We ran r2SCAN+D3(BJ)-ATM on RbLuRuH6 (F-43m) and found that its CBM effective mass is 0.80 mₑ. When orthorhombic mercury(II) oxide ((001) in-plane biaxial strain of -1%) is calculated with HSE06+D3, the unit-cell edge length a is 6.582 angstrom, the b-axis lattice constant is 5.659 angstrom, the lattice parameter c is 3.660 angstrom, the density is 10.55 g cm⁻³, the average distance from each atom to its closest neighbor is 2.028 angstrom and the d_min(Hg–first shell) is 2.028 angstrom. In the lab, HgO (Pnma) shows a = 6.613, b = 5.521, c = 3.522 Å (diffraction, on the paper's own axes). In the lab, unstrained HgO (montroydite, Pnma) shows a density of 11.209 g/cm³ (X-ray density). When SnMg3O4 (P-4m2) is calculated with optB88-vdW (remark: without LO-TO splitting), the highest-frequency Γ mode without LO–TO splitting is 588 1/cm. When Y2S2Te (P-3m1) is calculated with HSE, the volume is 26.4 Å3/atom. We ran GW (G0W0@r2SCAN) on TlCs3F4 (R3m) ((0001) in-plane biaxial strain of -2%) and found that its computed band gap Eg is 6.65 eV. We ran BEEF-vdW on gamma-gallium(II) selenide (uniaxially strained by +0.8% along [11-20]) and found that its strain energy Es is 0.361 meV per atom and its uniaxial normal stress (compression negative) is 0.604 GPa. We ran PET-OMat-S (machine-learned potential) on Ta3HfW2 (P4/mmm) and found that its minimum optical phonon frequency ω_min at the Γ point (imaginary modes negative) is 54.34 1/cm. When NaCl-type cadmium selenide is calculated with MS-B86bl, the density of electronic states g(E) within roughly 0.2 eV on either side of the Fermi level is 0.272 states/eV per atom and the Fermi velocity averaged over the Fermi surface is 3.562 10⁵ m/s. When TlTaF6 (R-3m) is calculated with GGA-PBEsol, the volume is 17.2 Å3/atom. When MnNb4 (I4/m) is calculated with HISS, the computed band gap Eg is 0.00 eV. When Zn3PCl3 (Pm) is calculated with PET-OMat-S (machine-learned potential), the Voigt–Reuss–Hill shear modulus is 13.06 GPa, the E_VRH is 33.76 GPa, the Hill-averaged Poisson ratio is 0.292, the vL (polycrystal) is 3.770 km/s, the aggregate shear-wave velocity VS is 2.043 km/s and the θD^el is 231.3 K. When Sc4HgAs4Se (R3m) (uniaxially strained by -3% along [11-20]) is calculated with revPBE0+SOC, the computed band gap Eg is 2.61 eV. When SrCaO2 (P4/mmm) (on the lattice of CaCdO2) is calculated with evGW0@r2SCAN, the computed minimum vertical band gap is 5.589 eV. When rock-salt strontium polonide is calculated with GGA-PBEsol, the computed band gap Eg is 1.41 eV. We ran r²SCAN on PbB2SnO6 (R-3) and found that its minimum optical phonon frequency ω_min at the Γ point (imaginary modes negative) is 83.05 1/cm, its direction-averaged optical dielectric constant is 3.697, its orientationally averaged refractive index in the long-wavelength limit is 1.923 and its ne − no is -0.087. We ran LAK on copper(I) nitride (Pm-3m) ((001) in-plane biaxial strain of +2.25%) and found that its volume is 15.0 Å3/atom. As measured, unstrained Cu3N (Pm-3m) has a volume of 13.87 Å³/atom (diffraction).